When wurtzite AlN (space group P63mc) is calculated with PET-MAD-S 1.6 (machine-learned potential), the volume is 10 Å³/atom. When AlN (P63mc) is measured, the volume is 10.43 Å³/atom (diffraction).